Computed values

Q: What does r²SCAN give for ThAl$_{12}$ (I4/mmm)?
A: The average volume per atom is 17.4 Å3/atom.

Task: estimate the r2SCAN+rVV10 result for ordered InAs$_{0.25}$P$_{0.75}$ (P$\bar{4}$3m).
Answer: net spin moment 0.00 Bohr magnetons per atom

Q: What does r2SCAN+rVV10 give for Se (selenium) (R$\bar{3}$)?
A: The net spin moment is 0.00 Bohr magnetons per atom.

Q: What does r2SCAN+U give for a neutral Fe vacancy in Gd3FeO6 (Cmc21) (Fe-rich)?
A: The formation energy E$_{f}$ is 6.72 eV.

Q: What does r2SCAN+rVV10 give for Pb$_{27}$Ti$_{2}$IrO$_{33}$ (P1) (remark: the magnetic order is undecided)?
A: The maximum local magnetic moment is 0.41 μB, the net magnetization is 0.01 T and the energetic preference for ferromagnetism over the lowest-lying alternative ordering is 0.0 meV per magnetic atom.

Q: What does r²SCAN give for Ti$_{6}$Fe$_{7}$Al$_{16}$ (Fm$\bar{3}$m)?
A: The average volume per atom is 14.4 Å3/atom.

Task: estimate the DD-r2SCANH result for calcite calcium carbonate (R$\bar{3}$c).
Answer: DD-r2SCANH minimum direct gap minus fundamental gap 0.33 eV

Task: estimate the r2SCAN+rVV10 result for MgCdZn$_{2}$Se$_{4}$ (I$\bar{4}$2m).
Answer: average volume per atom 24.7 Å3/atom

Task: estimate the r²SCAN result for Ta$_{2}$CuGa$_{3}$ (P6$_{3}$/mmc).
Answer: calculated band gap 0.00 eV

Task: estimate the HSEsol result for CuHg$_{2}$GaSe$_{4}$ (I$\bar{4}$2m).
Answer: net spin moment 0.00 Bohr magnetons per atom

Task: estimate the HSE result for HfGe$_{2}$O$_{6}$ (P4$_{2}$/mnm).
Answer: calculated band gap 4.46 eV

Task: estimate the r2SCANh result for chalcopyrite CuBSe$_{2}$.
Answer: calculated band gap 2.30 eV

Task: estimate the r²SCAN result for Bi2WO6 (Aea2).
Answer: average volume per atom 13.9 Å3/atom
Experiment gives Bi2WO6 (Pca21) a volume of 13.55 Å³/atom (diffraction).

Q: What does HSE give for HfGeTe$_{3}$ (Pnma)?
A: The average volume per atom is 33.8 Å3/atom.

Task: estimate the r²SCAN result for the (111) surface of SrCaMgTeO6 (Pc).
Answer: surface energy σ 1.44 J/m^2

Task: estimate the r²SCAN result for Cu$_{2}$InAlSe$_{2}$S$_{2}$ (P1) (remark: no self-trapped carrier was found).
Answer: hole self-trapping energy 0.00 eV

Task: estimate the the study of adsorption in HSE06 (starting from r2SCAN's structures) result for Hf$_{6}$NiSb$_{2}$ (11$\bar{2}$0) (P$\bar{6}$2m).
Answer: hydrogen adsorption energy calculated with the HSE06 hybrid functional -1.392 eV

Q: What does r2SCAN+U give for Cs2MgSiO4 (Cmc21)?
A: The net spin moment is 0.00 Bohr magnetons per atom.

Task: estimate the r²SCAN result for CaWO$_{4}$ (calcium tungstate) (P2/c).
Answer: net spin moment 0.00 Bohr magnetons per atom

Task: estimate the r2SCAN+U result for Y$_{7}$Ni$_{4}$ScF$_{32}$ (Cm).
Answer: ΔE$_{f}$ -3.83 eV/atom

Task: estimate the HSE result for BaAgSeF (P4/nmm).
Answer: calculated direct band gap 2.27 eV and calculated energy gap including spin-orbit interaction 2.16 eV

Q: What does r²SCAN give for a F$_{\mathrm{i}}$ center in MnCo$_{10}$B$_{3}$ (Fm$\bar{3}$m) (remark: with a doubt in its output)?
A: The binding energy of an extra fluorine atom to the host lattice is 1.16 eV.

Task: estimate the r2SCAN+rVV10 result for RbTi3Te5 (P6/mmm).
Answer: ΔE$_{f}$ -0.92 eV/atom

Task: estimate the DD-r2SCANH with spin-orbit coupling result for La$_{3}$Ga$_{5}$O$_{12}$ (lanthanum gallium garnet) (Ia$\bar{3}$d).
Answer: DD-r2SCANH minimum direct gap minus fundamental gap 0.00 eV

Task: estimate the r²SCAN result for L10 FePt (P4/mmm).
Answer: bulk elastic modulus 218 GPa
As measured, FePt (L1_0 tetragonal, P4/mmm) has a bulk modulus of 231 GPa (300 K, high-pressure synchrotron powder XRD).

Task: estimate the GGA-PBEsol result for Ga$_{2}$Al$_{4}$O$_{9}$ (C2/m).
Answer: average volume per atom 9.7 Å3/atom

Q: What does r2SCAN+rVV10 give for CsBa$_{2}$As$_{5}$ (Cmc2$_{1}$)?
A: The bulk elastic modulus is 34 GPa.

Q: What does r2SCAN+U with the RPA's correction give for a neutral Ni vacancy in MgNiO2 (P4/mmm)?
A: The RPA-corrected nickel vacancy formation energy is 3.30 eV.

Task: estimate the r²SCAN result for an As$_{\mathrm{i}}$ center in rock-salt indium arsenide (remark: with the framework broken).
Answer: binding energy of an extra arsenic atom to the host lattice -0.82 eV

Q: What does r²SCAN give for potarite (PdHg)?
A: The bulk elastic modulus is 130 GPa.

Q: What does r²SCAN give for Ag$_{16}$Cu$_{8}$TcP$_{7}$Se$_{32}$ (P1)?
A: The theoretical density is 5.74 g/cc, the formation energy ΔE$_{cp}$ relative to the most competing phases is 30 meV per atom and the cohesive energy is 3.11 eV/atom.

Task: estimate the r2SCAN+rVV10 result for the (110) face of ZnAs$_{2}$ (zinc diarsenide) (I4$_{1}$22).
Answer: surface energy σ 0.67 J/m^2